{"compound": "zinc indium selenide", "space_group": "Aem2", "method": "TPSS", "remark": "doubtful: it includes the strain energy of another functional's geometry", "energy of formation [eV/atom]": -0.58}
{"compound": "Th2Zn17-type Sm2Fe15Ga2", "method": "GGA-PBE", "volume [Å³/atom]": 13.6}
{"compound": "Mn2PtNi5", "space_group": "Pmmm", "system": "-1% uniaxial strain along [100]", "method": "PET-OMat-S (machine-learned potential)", "energy relative to the unstrained cell [meV/atom]": 0.592, "uniaxial stress, positive in tension [GPa]": -1.519}
{"compound": "VNbSiN", "space_group": "R3m", "system": "under 1.5 GPa pressure", "method": "GGA-PBE", "volume [Å³/atom]": 12.7}
{"compound": "PrCo12B6", "space_group": "R-3m", "method": "GGA-PBE", "energy of formation [eV/atom]": -0.34}
{"compound": "TaS2", "system": "sheet, on the lattice of TaSe2", "method": "r²SCAN", "work function [eV]": 5.15}
{"compound": "Sr2HfZrO6", "space_group": "P4/mmm", "method": "GGA-PBEsol", "energy of formation [eV/atom]": -3.40}
{"compound": "VSi3", "space_group": "Pm-3n", "method": "SevenNet-l3i5 (machine-learned potential)", "energy of formation [eV/atom]": -0.15}
{"compound": "cubic cadmium(II) sulfide", "space_group": "F-43m", "system": "under biaxial strain of -1.5% in the (110) plane", "measured": "unstrained CdS (sphalerite, F-43m): band gap = 2.42 eV (298 K)", "method": "GLLB-SC", "calculated smallest direct gap [eV]": 2.325}
{"compound": "elemental iron", "space_group": "Im-3m", "measured": "bulk modulus = 168 GPa (293 K)", "method": "DFT-LDA", "bulk modulus [GPa]": 248}
{"compound": "Pd2NiB3", "space_group": "Cmcm", "system": "uniaxial [010] strain of +3%, laterally clamped", "method": "r²SCAN", "density of states within about 0.4 eV of the Fermi level [states/eV per atom]": 0.299}
{"compound": "Ti3CuAl2", "space_group": "P2/m", "system": "under biaxial strain of +2% in the (001) plane", "method": "EAM (force field)", "volume [Å³/atom]": 16.8}
{"compound": "NaNbO2S", "space_group": "P4/mmm", "method": "GGA-PBE", "volume [Å³/atom]": 15.7}
{"compound": "PbHgS2", "space_group": "P3m1", "method": "GGA-PBE", "lowest optical phonon at the zone centre (negative if imaginary) [cm⁻¹]": 14.28}
{"compound": "NbMoSe4", "space_group": "Cm", "system": "-0.75% uniaxial strain along [100]", "method": "r²SCAN+D3(BJ)", "calculated band gap [eV]": 0.00}
{"compound": "NiAs-type CrTe", "space_group": "P63/mmc", "system": "spins alternating (10-10) planes", "measured": "CrTe (P63/mmc): volume = 21.31 Å³/atom (diffraction)", "method": "GGA-PBEsol", "volume [Å³/atom]": 21.2}
{"compound": "SiSn", "space_group": "Pm-3m", "system": "at 2 GPa", "method": "LAK", "volume [Å³/atom]": 20.5}
{"compound": "γ-MoC", "space_group": "P-6m2", "method": "PET-MAD-S 1.6 (machine-learned potential)", "remark": "without LO-TO splitting", "top optical phonon [cm-1]": 538}
{"compound": "rocksalt zirconium(III) nitride", "space_group": "Fm-3m", "system": "under biaxial strain of -1.2% in the (001) plane", "method": "PET-MAD-S 1.6 (machine-learned potential)", "remark": "without LO-TO splitting", "top optical phonon [cm-1]": 505}
{"compound": "Ti4CN3", "space_group": "Cmmm", "system": "under biaxial strain of -0.5% in the (100) plane", "method": "PW91", "density of states within about 0.2 eV of the Fermi level [states/eV per atom]": 0.369}
{"compound": "Zn2HfSiO6", "space_group": "R3", "method": "MACE-MPA-0 (machine-learned potential)", "volume [Å³/atom]": 10.6}
{"compound": "SnGe3", "space_group": "P-4m2", "system": "under biaxial strain of +1% in the (100) plane", "method": "PET-OMAD-S (machine-learned potential)", "lowest optical phonon at the zone centre (negative if imaginary) [cm⁻¹]": 55.56}
{"compound": "CoNiAl2", "space_group": "P4/mmm", "system": "+2.4% biaxial strain in the (100) plane", "method": "PET-OMAD-S (machine-learned potential)", "remark": "without LO-TO splitting", "top optical phonon [cm-1]": 348}
{"compound": "Sc2TaNbO8", "space_group": "P2", "method": "DFT-LDA", "remark": "doubtful: it includes the strain energy of another functional's geometry", "energy of formation [eV/atom]": -3.53}
{"compound": "Pd4GeSi3", "space_group": "Cmc2_1", "method": "GGA-PBE", "volume [Å³/atom]": 15.6}
{"compound": "HgCdSTe", "space_group": "P3m1", "system": "uniaxial [11-20] strain of +1.5%, laterally clamped", "method": "GGA-PBEsol", "remark": "without LO-TO splitting", "top optical phonon [cm-1]": 235}
{"compound": "GaGe2SbTe5", "space_group": "P3m1", "system": "+1.5% biaxial strain in (0001), no Poisson relaxation", "method": "PBE+rVV10L", "calculated band gap [eV]": 0.00}
{"compound": "BiRuO3", "space_group": "R3c", "system": "+3% biaxial strain in the (0001) plane, other dimensions held", "method": "r²SCAN", "calculated band gap [eV]": 0.00}
{"compound": "Sn4GeSi7", "space_group": "Pm", "system": "under biaxial strain of -2% in the (001) plane", "method": "PET-OMAD-S (machine-learned potential)", "volume [Å³/atom]": 23.8}
{"compound": "YIn2AlN4", "space_group": "Pmm2", "method": "GGA-PBE", "remark": "doubtful: the gap is so narrow that the bands may be crossed or inverted", "calculated smallest direct gap [eV]": 0.192}
{"compound": "Bi4TeSe3", "space_group": "R-3m", "method": "GGA-PBEsol", "lattice constant a [Å]": 4.615, "lattice constant c [Å]": 36.66, "density [g/cm³]": 8.843, "mean distance to the nearest neighbour [Å]": 3.050, "shortest distance from Te to its first shell of neighbours [Å]": 3.187, "longest distance from Te to its first shell of neighbours [Å]": 3.187}
{"compound": "HgGeSe3", "system": "two-dimensional crystal", "method": "r²SCAN", "remark": "doubtful", "work function [eV]": 6.10}